{"compound": "monoclinic W₂Re₂Se₇Te", "space_group": "Pm, monoclinic", "method": "r2SCAN+rVV10", "remark": "doubtful: it includes the strain energy of another functional's geometry", "ΔE_f [eV per atom]": -0.37}
{"compound": "Cs3Cl2Br", "space_group": "Immm", "method": "PBEsol", "ΔE_f [eV per atom]": -1.97}
{"compound": "LiBr", "space_group": "P63/mmc", "system": "-3% biaxial strain in the (10-10) plane, other dimensions held", "method": "PW91", "calculated smallest valence-to-conduction band gap at the same k-point [eV]": 5.154, "measured": "unstrained LiBr (Fm-3m): band gap = 7.9 eV"}
{"compound": "HfZr2MoO8", "space_group": "Pmm2", "method": "PBEsol", "ΔE_f [eV per atom]": -3.09}
{"compound": "TiMoH", "space_group": "Cm", "system": "-1% uniaxial strain along [001]", "method": "PBE", "DOS within ~0.2 eV of E_F [states/eV per atom]": 0.723, "Fermi velocity averaged over the Fermi surface [10⁵ m/s]": 3.564}
{"compound": "2H-CuInO2", "space_group": "P63/mmc", "system": "+3% uniaxial strain along [0001]", "method": "PBE", "volume [Å^3/atom]": 14.6, "measured": "unstrained CuInO2 (R-3m): volume = 13.60 Å³/atom (diffraction)"}
{"compound": "trigonal Mo₂SSe₃", "space_group": "P3m1, trigonal", "method": "HSE06@PBE", "calculated VBM–CBM gap [eV]": 1.11}
{"compound": "MgPbO2", "space_group": "P4mm", "method": "vdW-DF-cx", "remark": "doubtful: it relaxed to a cell whose proportions differ from the given one's by over 8%", "electron band mass [mₑ]": 0.52}
{"compound": "O3-NaScO2", "space_group": "R-3m", "method": "PBE+U", "volume [Å^3/atom]": 12.0, "measured": "volume = 11.77 Å³/atom (diffraction)"}
{"compound": "orthorhombic CuInSnO₄", "space_group": "Pmc2₁, orthorhombic", "system": "external pressure of 7.5 GPa", "method": "r2SCAN", "cell parameter a [Å]": 3.155, "b [Å]": 9.457, "cell length c [Å]": 5.348, "crystallographic density D_x [g/cm^3]": 7.514, "nearest-neighbor distance averaged over all atoms [Å]": 2.086, "shortest bond length from Cu to its first coordination sphere [Å]": 2.131}
{"compound": "rhombohedral Sc₂InAlN₄", "space_group": "R3m, rhombohedral", "system": "+1.5% biaxial (0001) strain at constant perpendicular cell length", "method": "PBEsol", "nearest-neighbor distance averaged over all atoms [Å]": 2.208, "shortest bond length from Sc to its first coordination sphere [Å]": 2.228, "longest Sc bond length in the first coordination shell [Å]": 2.255}
{"compound": "orthorhombic FePtPdNi", "space_group": "Pmm2, orthorhombic", "method": "PBEsol", "magnetic moment per atom [μ_B/atom]": 1.13}
{"compound": "B20 CoSi", "space_group": "P2₁3, cubic", "method": "SevenNet-0 (machine-learned potential)", "remark": "without LO-TO splitting", "top zone-centre optical mode [cm⁻¹]": 420, "measured": "highest zone-centre phonon = 420 cm⁻¹ (single crystal, infrared reflectivity)"}
{"compound": "orthorhombic HfWSiPd", "space_group": "Pmmm, orthorhombic", "method": "PBE", "DOS within ~0.2 eV of E_F [states/eV per atom]": 0.560}
{"compound": "orthorhombic KBC₇", "space_group": "Amm2, orthorhombic", "method": "PBEsol", "ΔE_f [eV per atom]": -0.12}
{"compound": "B2 AgSc", "space_group": "Pm3̄m, cubic", "method": "PBE", "remark": "without LO-TO splitting", "top zone-centre optical mode [cm⁻¹]": 158}
{"compound": "tetragonal MnFePd₆", "space_group": "P4/mmm, tetragonal", "system": "+1.5% biaxial (001) strain at constant perpendicular cell length", "method": "RPBE", "DOS within ~0.2 eV of E_F [states/eV per atom]": 0.715, "spin polarization near E_F [%]": -22.24, "maximum local spin moment [μB]": 4.074}
{"compound": "trigonal W₄S₅Se₃", "space_group": "P3m1, trigonal", "system": "under biaxial strain of -2% in the (0001) plane", "method": "GFN1-xTB (tight binding)", "electron band mass [mₑ]": 0.70}
{"compound": "perovskite RbMnF₃", "system": "under biaxial strain of -1.5% in the (001) plane", "method": "PBEsol", "electron band mass [mₑ]": 0.47}
{"compound": "chalcopyrite MgGeAs₂", "system": "in the MgSiAs₂ lattice", "method": "r2SCAN+D3(BJ)", "compression modulus [GPa]": 78}
{"compound": "tetragonal TmNi₉Si₂", "space_group": "I4₁/amd, tetragonal", "method": "PBE", "ΔE_f [eV per atom]": -0.48}
{"compound": "Mg2GeSiO6", "space_group": "R3", "system": "-3.6% biaxial strain in the (0001) plane, other dimensions held", "method": "HSE06@PBE", "calculated smallest valence-to-conduction band gap at the same k-point [eV]": 7.484}
{"compound": "tetragonal SnGeO₂", "space_group": "I4mm, tetragonal", "method": "r2SCAN+rVV10", "ΔE_f [eV per atom]": -1.30}
{"compound": "monoclinic LuScSi₂O₇", "space_group": "C2, monoclinic", "system": "external pressure of 4 GPa", "method": "vdW-DF-cx", "volume [Å^3/atom]": 11.7}
{"compound": "Na3FeTi7O17", "space_group": "Cm", "method": "PBE+U", "magnetic moment per atom [μ_B/atom]": 0.18}
{"compound": "InGaAs2", "space_group": "R-3m", "system": "on the lattice of InGaSb2", "method": "vdW-DF-cx", "calculated VBM–CBM gap [eV]": 0.00, "measured": "unstrained Ga0.5In0.5As (alloy, F-43m): band gap = 0.81 eV"}
{"compound": "tetragonal NbH", "space_group": "I4/mmm, tetragonal", "method": "r2SCAN", "remark": "without LO-TO splitting", "top zone-centre optical mode [cm⁻¹]": 1699}
{"compound": "GaSbSeTe2", "system": "sheet, on the lattice of InSbSeTe2", "method": "PBEsol", "remark": "doubtful", "CBM depth below vacuum [eV]": 4.70}
{"compound": "tetragonal BaTi₂HfO₆", "space_group": "P4/mmm, tetragonal", "method": "PBE", "DOS within ~0.2 eV of E_F [states/eV per atom]": 0.480}
{"compound": "orthorhombic SrMnO₃", "space_group": "C222₁, orthorhombic", "system": "under biaxial strain of +1.5% in the (001) plane", "method": "PBE", "remark": "not the ground state", "magnetic moment per atom [μ_B/atom]": 0.60}
{"compound": "TaNi2", "space_group": "I4/mmm", "method": "r2SCAN", "volume [Å^3/atom]": 12.9, "measured": "volume = 13.23 Å³/atom (diffraction)"}
{"compound": "tetragonal LiInO₂", "space_group": "P4/mmm, tetragonal", "system": "initial space group P4mm", "method": "r2SCAN", "calculated VBM–CBM gap [eV]": 0.00, "measured": "LiInO2 (tetragonal, I41/amd): band gap = 4.0 eV (powder, UV-vis diffuse reflectance)"}